DFT results

compound	symmetry	system	method	remark	result	measured
tetragonal BaHf2As2	I4/mmm	-	GGA-PBEsol	without LO-TO splitting	highest phonon wavenumber at q = 0 (without LO–TO splitting) 212 cm⁻¹	-
tetragonal Na2CdGeSe4	I-42m	-	vdW-DF3-opt1	-	cell volume per atom 23.6 Å3/atom	-
Ga4BSb5	R3m	on the lattice of Al4BSb5	HSE	-	calculated E_gap 0.00 eV	-
hexagonal zirconium(II) oxide	P-62m	under +1.8% shear between [0001] and [1-100]	r²SCAN	without LO-TO splitting	highest phonon wavenumber at q = 0 (without LO–TO splitting) 530 cm⁻¹	-
W3Ti	Pm-3n	-	PET-OMAD-S (machine-learned potential)	-	K0 250 GPa	-
hexagonal TlGaSSe	P63mc	-	r2SCAN+D3(BJ)	-	calculated E_gap 0.45 eV	-
trigonal TiTa4NbC6	P3m1	-	GGA-PBEsol	-	cell volume per atom 10.8 Å3/atom	-
indium orthovanadate-V	-	ε_biax = -0.75% in the (100) plane	GGA-PBEsol	without LO-TO splitting	highest phonon wavenumber at q = 0 (without LO–TO splitting) 809 cm⁻¹	unstrained InVO4 (Cmcm): highest zone-centre phonon 918 cm⁻¹ (Raman)
3R-tantalum(IV) selenide	-	pressurized to 2 GPa	r2SCAN+D3(BJ)	-	lowest zone-center optical phonon frequency (negative if imaginary) 144.5 cm⁻¹	-
monoclinic InGa2BAs2P2	Cm	-	vdW-DF2	-	hole effective mass (harmonic mean over directions) 0.120 m0	-
MgZr2Ir3	P4/mmm	-	HSE	-	ΔEf -0.89 eV atom⁻¹	-
trigonal Cd5SnS4Se2	P-3m1	-	r²SCAN	-	cell volume per atom 21.8 Å3/atom	-